{"compound": "Y2C3N6", "space_group": "C2/m", "system": "substitutional As on the C site (As_C) (site 2 of 2), 1-in-9 replacement", "method": "BLYP", "remark": "doubtful", "theoretical largest energy gap near the Fermi level [eV]": 1.174}
{"compound": "Cs2CdNiF6", "space_group": "Fm-3m", "method": "HSE", "remark": "not the ground state", "theoretical largest energy gap near the Fermi level [eV]": 5.536, "theoretical HOMO-LUMO energy gap ΔE_HL [eV]": 5.536, "largest single-site spin moment (m_max) [μB]": 1.813}
{"compound": "PdGeS3", "system": "sheet", "method": "HSE", "remark": "doubtful: this method may have relaxed the cell to another structure than the given one", "theoretical largest energy gap near the Fermi level [eV]": 2.861, "theoretical HOMO-LUMO energy gap ΔE_HL [eV]": 2.861}
{"compound": "CdZn7O8", "space_group": "P3m1", "system": "neutral O vacancy (site 5 of 8), 64-atom cell", "method": "PBEsol+D3", "theoretical largest energy gap near the Fermi level [eV]": 0.691, "theoretical HOMO-LUMO energy gap ΔE_HL [eV]": 0.691}
{"compound": "aluminium monoxycarbide", "space_group": "I-42d", "method": "MS2", "theoretical largest energy gap near the Fermi level [eV]": 2.168, "theoretical HOMO-LUMO energy gap ΔE_HL [eV]": 2.168}
{"compound": "CuGaSiSe4", "space_group": "I-4", "system": "neutral Cu vacancy, 35-atom cell", "method": "r²SCAN", "theoretical largest energy gap near the Fermi level [eV]": 2.135, "theoretical HOMO-LUMO energy gap ΔE_HL [eV]": 0.000}
{"compound": "Pb7S3Se4", "space_group": "C2/m", "system": "I substituting for S (site 2 of 2), 1 in 9", "method": "HSE", "theoretical largest energy gap near the Fermi level [eV]": 0.790, "theoretical HOMO-LUMO energy gap ΔE_HL [eV]": 0.000}
{"compound": "GaAlBP3", "space_group": "P3m1", "system": "neutral B-on-Ga antisite defect (B_Ga), 54-site supercell", "method": "HSE", "theoretical largest energy gap near the Fermi level [eV]": 1.685, "theoretical HOMO-LUMO energy gap ΔE_HL [eV]": 1.685}
{"compound": "potassium bromoplatinite", "space_group": "P4/mmm", "system": "substitutional S on the Br site (S_Br), 1-in-16 replacement", "method": "r2SCAN+D3(BJ)", "remark": "doubtful", "theoretical largest energy gap near the Fermi level [eV]": 0.877}
{"compound": "CaMg2Al2N4", "space_group": "Cm", "system": "neutral Mg vacancy (3-fold site), 27-atom cell", "method": "DD-RSH-CAM", "remark": "doubtful", "theoretical largest energy gap near the Fermi level [eV]": 1.178}
{"compound": "MgLa2GeO6", "space_group": "R-3", "system": "Pb substituting for La, 1 in 6", "method": "HSE", "theoretical largest energy gap near the Fermi level [eV]": 4.322, "theoretical HOMO-LUMO energy gap ΔE_HL [eV]": 0.991, "M_tot per cell [μB]": 1, "largest single-site spin moment (m_max) [μB]": 0.236}
{"compound": "chalcopyrite silver thioaluminate", "system": "substitutional Hg on the Ag site (Hg_Ag), 1-in-8 replacement", "method": "LDA", "theoretical largest energy gap near the Fermi level [eV]": 1.097, "theoretical HOMO-LUMO energy gap ΔE_HL [eV]": 0.000, "measured": "undoped AgAlS2 (chalcopyrite, I-42d): band gap = 3.13 eV"}
{"compound": "In5GaSe3S3", "space_group": "P3m1", "system": "Te substituting for Se (site 3 of 3), 8.33% Te", "method": "DD-r2SCANH+SOC", "theoretical largest energy gap near the Fermi level [eV]": 1.717, "theoretical HOMO-LUMO energy gap ΔE_HL [eV]": 1.717}
{"compound": "huntite (CaMg3C4O12)", "method": "HSE", "theoretical largest energy gap near the Fermi level [eV]": 7.047, "theoretical HOMO-LUMO energy gap ΔE_HL [eV]": 7.047}
{"compound": "HgZn2SSe2", "space_group": "Imm2", "system": "I substituting for Se (next to 2 Hg and 2 Zn), 1 in 10", "method": "optB88-vdW", "theoretical largest energy gap near the Fermi level [eV]": 0.346, "theoretical HOMO-LUMO energy gap ΔE_HL [eV]": 0.000}
{"compound": "ordered Cd0.25Zn0.75S0.5Se0.5", "space_group": "Pm", "method": "HISS", "theoretical largest energy gap near the Fermi level [eV]": 2.853, "theoretical HOMO-LUMO energy gap ΔE_HL [eV]": 2.853}
{"compound": "ordered Cd0.375Hg0.5Zn0.125Te", "space_group": "Pm", "system": "neutral Cd vacancy (V_Cd) (site 2 of 3), 32-site supercell", "method": "HSE", "theoretical largest energy gap near the Fermi level [eV]": 0.630, "theoretical HOMO-LUMO energy gap ΔE_HL [eV]": 0.000}
{"compound": "ordered Ga0.2Al0.8N", "space_group": "Cm", "method": "DD-RSH-CAM", "theoretical largest energy gap near the Fermi level [eV]": 5.398, "theoretical HOMO-LUMO energy gap ΔE_HL [eV]": 5.398}
{"compound": "TiSi7C8", "space_group": "Cm", "system": "substitutional P on the C site (P_C) (site 6 of 8), 1-in-16 replacement", "method": "HISS", "theoretical largest energy gap near the Fermi level [eV]": 1.416, "theoretical HOMO-LUMO energy gap ΔE_HL [eV]": 0.878, "M_tot per cell [μB]": 1, "largest single-site spin moment (m_max) [μB]": 0.461}
{"compound": "ordered Hf0.5Zr0.5S0.5Se1.5", "space_group": "P-3m1", "system": "neutral Zr-on-Hf antisite defect (Zr_Hf), 48-site supercell", "method": "HSE06+D3(BJ)", "theoretical largest energy gap near the Fermi level [eV]": 0.965, "theoretical HOMO-LUMO energy gap ΔE_HL [eV]": 0.965}
{"compound": "Bi2Sb2S3Te3", "system": "neutral Te vacancy (6-fold site) in a sheet, 20-atom cell", "method": "HSE12", "theoretical largest energy gap near the Fermi level [eV]": 0.738, "theoretical HOMO-LUMO energy gap ΔE_HL [eV]": 0.308}
{"compound": "NaPb2O6I", "space_group": "P21/c", "system": "substitutional Se on the O site (Se_O) (site 1 of 3), 1-in-24 replacement", "method": "DD-RSH-CAM", "theoretical largest energy gap near the Fermi level [eV]": 4.118, "theoretical HOMO-LUMO energy gap ΔE_HL [eV]": 4.118}
{"compound": "YAgSSe", "space_group": "Cmm2", "method": "DD-r2SCANH", "theoretical largest energy gap near the Fermi level [eV]": 1.972, "theoretical HOMO-LUMO energy gap ΔE_HL [eV]": 1.972}
{"compound": "Ruddlesden–Popper Sr3Ti2O7", "system": "substitutional Ga on the Ti site (Ga_Ti), 1-in-8 replacement", "method": "GGA-PBEsol", "remark": "doubtful: the moment doesn't fit the electron count, so bands are partly filled on this k-mesh", "theoretical largest energy gap near the Fermi level [eV]": 1.949, "theoretical HOMO-LUMO energy gap ΔE_HL [eV]": 0.000, "measured": "undoped Sr3Ti2O7 (I4/mmm): band gap = 3.44 eV (powder, 295 K, diffuse reflectance)"}
{"compound": "ordered Cd0.6Hg0.4Te", "space_group": "Cm", "method": "AM05", "theoretical largest energy gap near the Fermi level [eV]": 0.217, "theoretical HOMO-LUMO energy gap ΔE_HL [eV]": 0.217}
{"compound": "orthorhombic silicon(IV) selenide", "space_group": "Ibam", "method": "HSE06+D3(BJ)", "theoretical largest energy gap near the Fermi level [eV]": 2.644, "theoretical HOMO-LUMO energy gap ΔE_HL [eV]": 2.644, "measured": "SiSe2 (phase not stated): band gap = 2.4 eV"}
{"compound": "ordered Mg0.75Zn0.25O", "space_group": "C2/m", "system": "substitutional In on the Mg site (In_Mg) (site 3 of 3), 1-in-12 replacement", "method": "r²SCAN", "theoretical largest energy gap near the Fermi level [eV]": 2.574, "theoretical HOMO-LUMO energy gap ΔE_HL [eV]": 0.000}
{"compound": "RaCd2P2", "space_group": "I4/mmm", "system": "neutral Cd vacancy (V_Cd), 25-site supercell", "method": "r²SCAN", "theoretical largest energy gap near the Fermi level [eV]": 0.857, "theoretical HOMO-LUMO energy gap ΔE_HL [eV]": 0.000}
{"compound": "Ga6AlAs5Sb2", "space_group": "I-4m2", "method": "BEEF-vdW", "theoretical largest energy gap near the Fermi level [eV]": 0.278, "theoretical HOMO-LUMO energy gap ΔE_HL [eV]": 0.278}
{"compound": "Ga2Al5As7", "space_group": "R3m", "system": "neutral Al-on-Ga antisite defect (Al_Ga) (site 1 of 2), 42-site supercell", "method": "evGW0@PBEsol", "theoretical largest energy gap near the Fermi level [eV]": 1.689, "theoretical HOMO-LUMO energy gap ΔE_HL [eV]": 1.689}
{"compound": "ordered Ga0.5Al0.5Te0.5Se0.5", "space_group": "P3m1", "system": "neutral Li at an interstitial site (Li_i), 48-site supercell", "method": "rVV10", "theoretical largest energy gap near the Fermi level [eV]": 0.209, "theoretical HOMO-LUMO energy gap ΔE_HL [eV]": 0.000}
{"compound": "Mg2GaPN4", "space_group": "Pmn21", "system": "substitutional As on the N site (As_N) (site 3 of 3), 1-in-16 replacement", "method": "HSE", "theoretical largest energy gap near the Fermi level [eV]": 3.359, "theoretical HOMO-LUMO energy gap ΔE_HL [eV]": 3.359}